Task: estimate the r2SCAN0 result for CI3F in Pnma (at 1.5 GPa).
Answer: computed electronic band gap 3.56 eV

Task: estimate the DFT (PBEsol) result for H₄Hg₂N₂BrCl in Pmm2 (biaxially strained by +2.4% in the (001) plane).
Answer: cell volume per atom 15.8 Å³ per atom

Q: What does DFT (PBEsol) give for U2TlSe6 in Immm (+1.2% biaxial strain in the (001) plane)?
A: The cell volume per atom is 25.8 Å³ per atom.
As measured, unstrained U2TlSe6 (Immm) has a volume of 26.97 Å³/atom (100 K, diffraction).

Task: estimate the r2SCAN+rVV10 result for WMoAs₂Br₂ in P3m1 (biaxially strained by -1% in the (0001) plane).
Answer: average electron effective mass 0.47 mₑ

Q: What does Stillinger-Weber (force field) give for CdHg₃Zn₄Se₈ in P3m1 (biaxially strained by +0.8% in the (101̄0) plane)?
A: The energy difference ΔE with respect to the unstrained lattice is 0.984 meV per atom and the average of the two in-plane principal stresses (tension taken as positive) is 0.780 GPa.

Task: estimate the r2SCAN meta-GGA result for In₃PAs₂ in Imm2 (biaxially strained by +0.8% in the (001) plane).
Answer: cell length a 4.307 Å, b lattice parameter 12.92 Å, c 5.983 Å, theoretical density 5.241 g/cc, mean nearest-neighbour distance 2.595 Å and minimum first-shell distance around P 2.567 Å

Q: What does HSE06 hybrid DFT give for Al₅GaN₅As in P1 (biaxially strained by -1.2% in the (001) plane)?
A: The average electron effective mass is 0.27 mₑ.

Q: What does PET-OMat-S (machine-learned potential) give for LuN₂ in Fm3̄m?
A: The ΔEf is 0.07 eV atom⁻¹.

Task: estimate the rSCAN result for PdCoSi₄ in R3̄m (remark: doubtful: it includes the strain energy of another functional's geometry).
Answer: ΔEf -0.27 eV atom⁻¹

Q: What does PET-OMat-S (machine-learned potential) give for NiFe₈Pt₃ in P2/m (remark: without LO-TO splitting)?
A: The highest phonon wavenumber at q = 0 (without LO–TO splitting) is 262 cm^-1.

Task: estimate the PET-OMat-S (machine-learned potential) result for Ti₆IrS₂ in P6̄2m (remark: without LO-TO splitting).
Answer: highest phonon wavenumber at q = 0 (without LO–TO splitting) 334 cm^-1

Task: estimate the HSE06 hybrid DFT result for Nb₃Zr₂W₃ in Immm (shear strain of +3.6% between the [100] and [001] directions).
Answer: electronic density of states near the Fermi level (within about 0.2 eV) 0.779 states/eV per atom, energy difference ΔE with respect to the unstrained lattice 4.620 meV per atom and shearing stress 2.225 GPa

Q: What does rVV10 give for C₁₆H₁₀ZnN₄O₂ in P1̄ (at p = 2 GPa)?
A: The directionally averaged hole effective mass (harmonic mean) is 1.966 mₑ.

Task: estimate the vdW-DF-C09 result for Na₂CaGe in Fm3̄m.
Answer: ΔEf -0.16 eV atom⁻¹

Q: What does r2SCAN meta-GGA give for V₄N in Pm3̄m (ε_biax = +1% in the (110) plane, all other strains zero)?
A: The electronic density of states near the Fermi level (within about 0.2 eV) is 1.167 states/eV per atom, the energy difference ΔE with respect to the unstrained lattice is 3.431 meV per atom and the average of the two in-plane principal stresses (tension taken as positive) is 4.395 GPa.

Q: What does DFT (PBEsol) give for CoV in Pm3̄m (uniaxial strain ∥ [110]: +1%)?
A: The orbital part of the moment on the most strongly magnetic element is 0.037 μ_B, the energy difference ΔE with respect to the unstrained lattice is 0.599 meV per atom and the axial stress under uniaxial loading (tensile positive) is 1.876 GPa.

Task: estimate the MACE-MPA-0 (machine-learned potential) result for Hf₄MoWPb₂ in P4/mmm (remark: doubtful: it relaxed to a cell whose proportions differ from the given one's by over 8%).
Answer: cell volume per atom 20.7 Å³ per atom

Q: What does revTPSS give for MgPb₂Sn₂Se₅ in R3m?
A: The electronic density of states near the Fermi level (within about 0.2 eV) is 0.018 states/eV per atom.

Q: What does B3PW91 give for Mg₅TeSe₄ in Immm (biaxially strained by -1% in the (100) plane)?
A: The computed smallest valence-to-conduction band gap at the same k-point is 2.192 eV.

Task: estimate the rMS-RPBEl result for TaTi₂Se₄Te₂ in P3m1 (remark: doubtful: the average over energy may be far from the value at the Fermi level itself, and can even change the other way).
Answer: electronic density of states near the Fermi level (within about 0.2 eV) 0.691 states/eV per atom

Q: What does vdW-DF-cx give for Pb₄SeS₃ in Cmmm (remark: doubtful: it includes the strain energy of another functional's geometry)?
A: The ΔEf is -0.69 eV atom⁻¹.

Q: What does GAM give for Zr2PtNi in Amm2 (remark: doubtful: it relaxed to a cell whose proportions differ from the given one's by over 8%)?
A: The electronic density of states near the Fermi level (within about 0.2 eV) is 1.022 states/eV per atom and the average vF is 2.193 10⁵ m/s.

Q: What does SevenNet-0 (machine-learned potential) give for Ta₅Ru in Cmmm?
A: The cell volume per atom is 17.5 Å³ per atom.

Task: estimate the PET-OMat-S (machine-learned potential) result for Ru₃NiAl₆ in Amm2.
Answer: cell volume per atom 13.6 Å³ per atom